Calculated properties

Nb2Pt3 (space group Immm) by DFT-PBEsol -> density of electronic states g(E) within roughly 0.2 eV on either side of the Fermi level 0.594 states/eV per atom
Cd5OS4 (space group I-4m2) by mTASK -> reciprocal of the direction-averaged inverse hole effective mass 0.492 m₀
Nb3MoRu2 (space group P4/mmm) by MS0 (remark: doubtful: the k-mesh, or the interpolation on it, may be too coarse) -> density of electronic states g(E) within roughly 0.2 eV on either side of the Fermi level 0.703 states/eV per atom
C4H5N2O3P (space group P21/c) by DFT (LDA) (remark: doubtful) -> reciprocal of the direction-averaged inverse hole effective mass 2.918 m₀
AlMoN2 (space group Pmma) by DFT-r2SCAN -> density of electronic states g(E) within roughly 0.2 eV on either side of the Fermi level 0.375 states/eV per atom
Sr4Rh3P (space group Pmm2) by DFT-HSE06 -> B0 48 GPa
LaPtSn2Si (space group I4mm), same cell size and shape as LaPtGe2Si by DFT-PBEsol -> density of electronic states g(E) within roughly 0.2 eV on either side of the Fermi level 0.280 states/eV per atom
Li2MnCl4 (space group I-4) by LDA+U -> highest spin moment of any atom 4.543 Bohr magnetons
Y3Pd2Al7 (space group R-3m), -1% uniaxial strain along [0001] by MACE-MPA-0 (machine-learned potential) -> strain energy Es 0.798 meV per atom, uniaxial normal stress (compression negative) -1.363 GPa
SnPbGe3Si (space group Cm), ordered Cm structure with 57% unlike-atom pairs by SevenNet-0 (machine-learned potential) -> volume 28.4 Å3/atom
Mg2HgZnTe4 (space group R3m) by DFT-r2SCAN -> effective mass of electrons 0.11 m₀
Ti6In6P2N (space group C2/m) by PBEsol+DMFT -> calculated bandgap 0.00 eV
GaAlPBi (space group Pmn21) by rev-vdW-DF2 -> ΔEf -0.11 eV per atom
MoB (space group I41/amd) by PET-OMat-S (machine-learned potential) -> ΔEf -0.50 eV per atom [experiment: formation enthalpy -104 kJ/mol, or -0.538 eV per atom (at 298 K)]
indium trichloride, nanosheet, same cell size and shape as InBr3 by HLE17 -> calculated smallest valence-to-conduction band gap at the same k-point 3.966 eV
Zr3Fe2Cu (space group Cmmm), biaxial ε∥ = +2%, (001) plane by BEEF-vdW -> density of electronic states g(E) within roughly 0.2 eV on either side of the Fermi level 0.688 states/eV per atom
nickel tantalate (space group Cmmm) by DFT-PBEsol (remark: not the ground state) -> ΔEf -2.38 eV per atom
ordered Hg0.5Zn0.5O (space group R-3m), biaxial ε∥ = -2.4%, (10-10) plane by SCAN (remark: doubtful: a label or description may not fit the structure that was computed) -> effective mass of electrons 0.42 m₀
ZrAs2O6F2 (space group P-3m1) by DFT (LDA) -> calculated bandgap 3.85 eV
hexagonal dirubidium hexafluoromanganate, ferromagnetic configuration by r²SCANh -> highest spin moment of any atom 2.839 Bohr magnetons
L12 Au3Cu by MACE-MPA-0 (machine-learned potential) -> ΔEf -0.01 eV per atom [experiment: Au3Cu (phase not stated): formation enthalpy -16.1 kJ/mol (298 K)]
TiPt3S8 (space group C2/m) by r²SCAN+rVV10 -> reciprocal of the direction-averaged inverse hole effective mass 1.359 m₀
Co3RuAg6Cu6 (space group Pm), +0.5% uniaxial strain along [100] by DFT-PBEsol -> lattice parameter along the a axis 4.661 angstrom, length of lattice vector b 2.652 angstrom, unit-cell edge length c 17.48 angstrom, theoretical density 10.08 g/cc, average nearest-neighbour interatomic distance 2.597 angstrom, d_min(Ag–first shell) 2.652 angstrom
ZrWMn4 (space group F-43m) by SevenNet-l3i5 (machine-learned potential) (remark: without LO-TO splitting) -> ω_max(Γ) 295 cm-1
HfZr7C4As (space group R3m) by DFT-PBEsol -> lowest zone-centre optic mode frequency (negative when imaginary) 126.0 cm-1
Mg2CuAlTe4 (space group I-42m) by DFT-HSE06 -> calculated bandgap 2.52 eV
Ti2Ag3 (space group I4/mmm) by DFT (LDA) -> magnetic moment per atom 0.24 μ_B/atom
Pb3CdBi (space group P21/m) by BEEF-vdW -> density of electronic states g(E) within roughly 0.2 eV on either side of the Fermi level 0.538 states/eV per atom
Fe4CoIn2 (space group R-3m), uniaxial strain ε = +1.5% along [0001] by DFT-r2SCAN -> density of electronic states g(E) within roughly 0.2 eV on either side of the Fermi level 0.596 states/eV per atom, DOS spin polarization near EF -42.15 %, highest spin moment of any atom 2.733 Bohr magnetons
RbYbBr3 (space group Pm-3m) by DFT-HSE06 -> Voigt-Reuss-Hill Poisson ratio ν_VRH 0.273, longitudinal wave velocity of the polycrystalline aggregate 2.920 km/s, transverse wave speed cT in a polycrystalline solid 1.632 km/s, ΘD (elastic) 163.4 K
CoPtPb8 (space group C222) by DFT-r2SCAN -> volume 26.8 Å3/atom
Nb3Mn (space group P4/nmm) by HSE12 (remark: not the ground state) -> magnetic moment per atom 1.00 μ_B/atom